DFT results

Crystal; Symmetry; Case; Theory; Remark; Result; observed
BiO2; C2/c; (110) surface; r²SCAN+rVV10; may be polar; surface formation energy 1.28 J m-2; -
SrGaGe; P63/mmc; -; PBEsol; -; "phonon contribution to the resistivity at T = 300 K along the best-conducting axis 83.28 μΩ·cm; resistivity anisotropy ρ_max/ρ_min 1.45; phonon-limited electrical resistivity at 77 K from the Ziman formula 21.38 μΩ·cm; temperature coefficient of resistivity (TCR) due to electron-phonon scattering at 300 K 0.346 % per K; τ_Drude(300 K) 5.8 fs; unscreened plasma energy ħω_p calculated with the PBEsol functional 2.83 eV"; -
Hf3MoZn2; Cmmm, no. 65; -; r2SCAN; -; net magnetization 0.00 Bohr magnetons per atom; -
In4LiSr; Cmcm, no. 63; (150) surface plane; r2SCAN; -; electron work function 3.47 eV; -
silicon(II) sulfide; Pnma, no. 62; (100) surface plane; r²SCAN+rVV10; -; surface formation energy 0.20 J m-2; -
CrSe5Sr3; P63/mcm, no. 193; -; r²SCAN, from the optical spectrum; -; Drude plasma frequency 2.80 eV; -
murdochite-type MnNi6O8; -; gap: own, wavelength: 589, thickness: 200; r²SCAN+U with independent particles and r²SCAN+U's gap; -; "optical absorption coefficient α at 589 nm 0.00 per μm; theoretical maximum solar cell efficiency for a film 200 nm thick 5.7 %; ε_∞ (IPA) 5.53"; -
Co4CuInTe8; F-43m, no. 216; -; r2SCAN; -; volume 23.7 Å³ per atom; -
O7Rh2Sr3; Ccce, no. 68; -; r2SCAN; -; "transparency bandwidth above the lowest plasmon energy 0.48 eV; hyperbolic bandwidth 0.11 eV; CIE 1976 a,b chroma 22; perceptual lightness L* 65; a* -5; b* color value (+ yellow, − blue) 21"; -
Mn2Ga3; I4/mmm; -; r²SCAN, with independent particles; -; "film extinction coefficient at 193 nm 2.43; real part of the film's complex refractive index at 193 nm 1.20"; -
Ba3Ta6Si4O26; P-62m; -; HSE06; -; volume 14.0 Å³ per atom; volume 13.91 Å³/atom (diffraction)
Na2ZnPtO4; P2/m; -; G0W0 from r²SCAN, with spin-orbit coupling where it matters, at 300 K; -; m*_DOS (electrons, G0W0) 0.63 mₑ; -